DFT results

compound & space group & case & expt. & method & remark & result \\
\hline
Li$_2$O$_6$SbTa & R3, no. 146 & +4.5% shear strain between [0001] and [11-20] & - & DFT-PBEsol & - & strain energy 8.202 meV per atom; shear stress τ 5.563 GPa \\
ordered Hf$_{0.5}$Ti$_{0.5}$Si & P2$_1$/m, no. 11 & -1.2% biaxial strain in the (001) plane & - & DFT-r2SCAN & - & unit-cell edge length a 5.058 Å; lattice constant b 3.653 Å; lattice constant c 6.789 Å; theoretical density 7.481 g/cm³; mean nearest-neighbour distance 2.504 Å; minimum first-shell distance around Hf 2.620 Å \\
TaNbN2 & Imm2 & - & - & DFT-PBE & - & mean atomic volume 10.9 Å³ per atom \\
GeTe & P63/mmc & - & GeTe (Fm-3m): volume = 27.16 Å³/atom (diffraction) & SevenNet-0 (machine-learned potential) & - & mean atomic volume 27.3 Å³ per atom \\
ordered Ta$_{0.5}$Nb$_{0.5}$Co$_3$ & P4/mmm, no. 123 & - & - & SevenNet-l3i5 (machine-learned potential) & - & lowest zone-center optical phonon frequency (negative if imaginary) 100.4 cm⁻¹ \\
B2 TiAl & Pm-3m & - & TiAl (P4/mmm): formation enthalpy = -75 kJ/mol (298 K) & DFT-PBEsol & - & E$_f$ -0.27 eV/atom \\
ordered Cd$_{0.5}$Hg$_{0.5}$I$_2$ & P$\bar{4}$m2, no. 115 & - & - & vdW-DF & - & bulk modulus K 10 GPa \\
titanium orthosilicate & F$\bar{4}$3m, no. 216 & +1.5% biaxial strain in the (001) plane & - & LAK & - & strain energy 2.417 meV per atom; avg. in-plane stress (+ = tension) 1.349 GPa \\
intermetallic TiNb$_3$Li$_4$ & Im$\bar{3}$m, no. 229 & - & - & DFT-r2SCAN & - & lowest zone-center optical phonon frequency (negative if imaginary) 37.52 cm⁻¹ \\
ordered Cd$_{0.2}$Mg$_{0.8}$O & Cm, no. 8 & - & - & PET-OMat-S (machine-learned potential) & without LO-TO splitting & highest phonon wavenumber at q = 0 (without LO–TO splitting) 570 cm⁻¹ \\
Hf2Ti2C3N & R-3m & - & - & PET-OMat-S (machine-learned potential) & - & lowest zone-center optical phonon frequency (negative if imaginary) 87.04 cm⁻¹ \\
selenium & P3$_1$21, no. 152 & - & highest zone-centre phonon = 233 cm⁻¹ (trigonal, vibrational spectroscopy) & PET-MAD-S 1.6+D3(BJ) (machine-learned potential) & doubtful: it relaxed to a cell whose proportions differ from the given one's by over 8%; without LO-TO splitting & highest phonon wavenumber at q = 0 (without LO–TO splitting) 221 cm⁻¹ \\
bcc titanium & - & - & - & DFT-PBEsol & - & density of electronic states g(E) within roughly 0.2 eV on either side of the Fermi level 2.164 states/eV per atom; ⟨v$_F$⟩ 3.105 10⁵ m/s \\
Cs2LiGaH4F2 & C2/m & - & - & DFT-PBEsol & without LO-TO splitting & highest phonon wavenumber at q = 0 (without LO–TO splitting) 1492 cm⁻¹ \\
ordered CdSe$_{0.5}$Te$_{0.5}$ & R$\bar{3}$m, no. 166 & - & - & DFT-PBE & - & density of electronic states g(E) within roughly 0.2 eV on either side of the Fermi level 0.322 states/eV per atom; ⟨v$_F$⟩ 4.396 10⁵ m/s \\
M'-YTaO4 & P2/c & +1% uniaxial strain along [010] & - & DFT-PBE & - & distance from O to its farthest first-shell neighbor 2.001 Å; ⟨ε$_⊥$⟩ -0.185 % \\